DFT results

Experimentally, Ti2O3 (R-3c) has a volume of 10.53 Å³/atom (diffraction). Calculations on Th2S3-type Ti2O3 (space group Pnma) with GFN1-xTB (tight binding) yield a mean atomic volume of 8.8 Å3/atom.
With HSE03, we obtain for ordered CuIn<sub>0.5</sub>Ga<sub>0.5</sub>Se<sub>2</sub> (space group I-4) a theoretical min. direct gap of 0.877 eV.
Calculations on Fe<sub>3</sub>Sb (space group Pm-3m) with DFT-PBEsol yield a D<sub>calc</sub> of 8.979 g/cc, an average nearest-neighbor distance ⟨d<sub>NN</sub>⟩ of 2.664 Å, a lattice parameter along the a axis of 3.768 Å and a mean Sb-site bond distance (CN = 12) of 2.664 Å.
Experimentally, Mg0.5Zn0.5O (alloy) has a band gap of 4.5 eV (film). Calculations on MgZnO2 (space group R-3m) with rSCAN yield a theoretical band gap of 3.33 eV.
Calculations on an isolated sheet of BiSbSe<sub>2</sub>Te with DFT (LDA) yield an E<sub>vac</sub> − E<sub>CBM</sub> of 5.03 eV.
As measured, WO3 (P21/c) has a volume of 13.22 Å³/atom (diffraction). With DFT-PBEsol, we obtain for ReO3-type tungstia a mean atomic volume of 13.8 Å3/atom.
With DFT-r2SCAN, we obtain for NbBiK<sub>2</sub>O<sub>6</sub> (space group Pmm2) a mean atomic volume of 13.8 Å3/atom.
Calculations on PtCo<sub>2</sub>Fe<sub>3</sub> (space group P2/m) (+0.75% isotropic strain within the (001) plane) with DFT-PBE yield an average DOS within approximately ±0.2 eV of the Fermi level of 0.744 states/eV per atom, a spin polarisation of the electronic states near the Fermi level of -54.59 %, a largest atomic spin magnetic moment of 2.761 μ_B, a total energy per atom referenced to zero strain of 1.325 meV atom⁻¹ and an avg. in-plane stress (+ = tension) of 2.442 GPa.
With SevenNet-0 (machine-learned potential), we obtain for Ge3Si2C (space group Imm2) (+1.5% uniaxial strain along [001]) a total energy per atom referenced to zero strain of 0.770 meV atom⁻¹ and a uniaxial stress (tension positive) of 0.899 GPa.
Calculations on PbSi4C4Sn (space group P3m1) with DFT-PBE yield an E<sub>form</sub> of 0.31 eV atom⁻¹.
Calculations on ordered SnSe<sub>1.25</sub>S<sub>0.75</sub> (space group Cm) with r²SCAN+D3(BJ) (remark: doubtful) yield an average high-frequency dielectric constant of 9.359 and a long-wavelength refractive index n<sub>∞</sub> averaged over polarisation directions of 3.059.
With RPBE, we obtain for ordered Hg<sub>0.125</sub>Zn<sub>0.875</sub>Te (space group Pm) an E<sub>form</sub> of -0.41 eV atom⁻¹.